ilmenite magnesium metatitanate(0001) surface, 9.2 Å thin film | HSEsol | computed smallest direct gap 5.381 eV [expt.: bulk MgTiO3 (R-3): band gap 3.7 eV (298 K)]
MgO$_{2}$Zn [R3m, #160] | PBE0@PBE | computed smallest direct gap 4.072 eV [expt.: MgO2Zn (alloy, P63mc): band gap 4.5 eV (film)]
Na4OBr2 [I4/mmm], (001) surface, 14.5 Å film | HSE06@PBE | computed smallest direct gap 3.770 eV
ferroelectric orthorhombic hafnium dioxide(1 0 0) surface, 7.8 Å thin film | DFT-PBEsol | computed smallest direct gap 4.059 eV [expt.: bulk HfO2 (phase not stated): smallest direct gap 5.9 eV]
In$_{4}$SSe$_{3}$ [C2/m, #12], two-dimensional (2D) nanosheet, thickness of 2 layers | PBE+D3(BJ) | computed smallest direct gap 1.214 eV
chalcopyrite silver aluminum disulfide(1 1 0) surface [I$\bar{4}$2d, #122], 4.0 Å thin film | PW91 | computed smallest direct gap 3.038 eV [expt.: bulk AgAlS2 (chalcopyrite, I-42d): band gap 3.13 eV]
MoSTe [R3m, #160] | r2SCAN+rVV10 | computed smallest direct gap 1.458 eV
GeSi(0 0 1) surface [Pnma, #62], 3.4-Å-thick slab passivated with hydrogen | HSEsol | computed smallest direct gap 2.119 eV
boron nitride [Fmm2, #42], two-dimensional (2D) nanosheet, thickness of 5 layers | rev-vdW-DF2 | computed smallest direct gap 4.387 eV [expt.: BN (hexagonal (layered), P63/mmc): smallest direct gap 6.42 eV (film, 300 K, photocurrent excitation spectroscopy)]
ZrSiC2 [P3m1], (11-20) surface, 8.2 Å film | DFT-HSE06 (remark: doubtful: the cells may differ in a second way, such as a distortion that only some of them made, so their differences needn't come from the stated change) | computed smallest direct gap 1.116 eV
SbBr3 [C2/m], sheet, 4 layers | LDA (VWN) | computed smallest direct gap 2.148 eV
Bi$_{3}$SbTe$_{6}$ [Pm, #6] | HSE06@PBE | computed smallest direct gap 0.461 eV